First-principles data

rock-salt AgCl (Fm-3m, #225), uniaxially strained by -1.6% along [111] by DFT (PBEsol) => volume per atom 20 Å³ per atom [observed: unstrained AgCl (Fm-3m): volume 21.33 Å³/atom (diffraction)]
Ga2AlPd2Y (P-3m1, #164) by optB88-vdW => volume per atom 18 Å³ per atom
Al3P2As (Imm2, #44), pressurized to 1 GPa by GFN1-xTB (tight binding) => volume per atom 21 Å³ per atom
Li2KP (R-3m, #166) by PET-OMat-S (machine-learned potential) => volume per atom 22 Å³ per atom
VAl2 (Cmmm) by r2SCAN+rVV10 => volume per atom 14 Å³ per atom
SnZn2O4 (I41/amd, #141), pressurized to 9 GPa by r2SCAN+D3(BJ)-ATM => volume per atom 10 Å³ per atom
PdSrSb (P-6m2, #187), uniaxially strained by +1% along [1-100] by rev-vdW-DF2 => volume per atom 27 Å³ per atom
infinite-layer CuCaO2, uniaxially strained by +1% along [100] by DFT (PBEsol) => volume per atom 12 Å³ per atom
GaLaOSeS (P21/m, #11) by BEEF-vdW => volume per atom 20 Å³ per atom
SnCu5Si (P4/mmm, #123) by DFT (r2SCAN) => volume per atom 14 Å³ per atom
WY6O12 (R-3, #148), uniaxially strained by -1.2% along [0001] by DFT (r2SCAN) => volume per atom 13 Å³ per atom [observed: unstrained WY6O12 (R-3): volume 13.48 Å³/atom (diffraction)]
PtCr3N (Pm-3m, #221) by OFR2 (remark: not the ground state; doubtful) => volume per atom 11 Å³ per atom
NbInO4 (C2/m, #12) by DFT (PBEsol) => volume per atom 14 Å³ per atom [observed: NbInO4 (P2/c): volume 11.96 Å³/atom (diffraction)]
Sr5CaO6 (C2/m) by mBEEF => volume per atom 17 Å³ per atom
Na2H2ClF3 (Pm, #6) by DFT (PBEsol) => volume per atom 14 Å³ per atom
GaAgHf (Amm2, #38) by PET-OMat-S (machine-learned potential) => volume per atom 18 Å³ per atom
SrCaMg4Si2Sn2 (Amm2) by DFT (r2SCAN) => volume per atom 25 Å³ per atom
Sn2CuNiCo (P3m1, #156) by AM05 => volume per atom 15 Å³ per atom
Al3Ga2InAs6 (P3m1, #156), under biaxial strain of +4.5% in the (0001) plane by GFN1-xTB (tight binding) => volume per atom 24 Å³ per atom
ordered Hg0.25Cd0.75S0.5Te0.5 (P3m1, #156) by DFT-LDA => volume per atom 29 Å³ per atom
ordered Mg0.5Cd0.5SiSb0.5P1.5 (P1, #1) by PET-OMat-S (machine-learned potential) => volume per atom 23 Å³ per atom
NiAs-type ScTe, uniaxially strained by +1.5% along [11-20] by DFT-LDA => volume per atom 24 Å³ per atom
SrAs3 (C2/m, #12) by hybrid DFT (HSE06) => volume per atom 26 Å³ per atom
V2Ba2Se2OF2 (I4/mmm, #139) by hybrid DFT (HSE06) (remark: not the ground state) => volume per atom 19 Å³ per atom